DFT results

formula; space group; case; functional; volume [Å³/atom]; experimental value
Zr2WTi2C5; R-3m; at 16 GPa; PBEsol; 10.5; -
Mn₂Pd₁₂BiSb; I4/mmm; AFM stacking of FM (101) layers; PBEsol; 15.3; -
Cd2SnSiAs4; Fmm2; -; PET-OMAD-S (machine-learned potential); 25.8; -
brownmillerite Sr₂In₂O₅; -; -; SevenNet-0 (machine-learned potential); 16.2; volume = 15.46 Å³/atom (diffraction)
CaAuBi; P6₃mc; biaxially strained by +3% in the (0001) plane; PET-MAD-S 1.6 (machine-learned potential); 27.2; unstrained CaAuBi (F-43m): volume = 26.80 Å³/atom (diffraction)
NbW₄Co₅; P4/mmm; -; r²SCAN-L; 13.4; -
GaInPAs; P2221; -; r²SCAN; 24.2; -
fcc Ar; Fm-3m; at 3 GPa; rVV10; 26.7; -
tetragonal cesium lead bromide; -; -; r²SCAN; 40.8; CsPbBr3 (Pnma): volume = 39.66 Å³/atom (293 K, diffraction)
Ba₃Ga₄Ge₂; C2/m; -; r²SCAN; 28.1; -
TiW₄; I4/m; -; HISS; 15.7; -
Au₅Cu₃; I4mm; -; HSE06; 15.6; -
AgCu₂Sn₄; C2/m; -; HSE06; 21.3; -
Ir8Ni; I4/mmm; +2% biaxial strain in the (110) plane; SCAN; 13.6; -
LaCuPb; P6₃mc; -; r²SCAN; 25.4; -
CoAg₂PdIn₂; P3m1; -; PBEsol; 16.4; -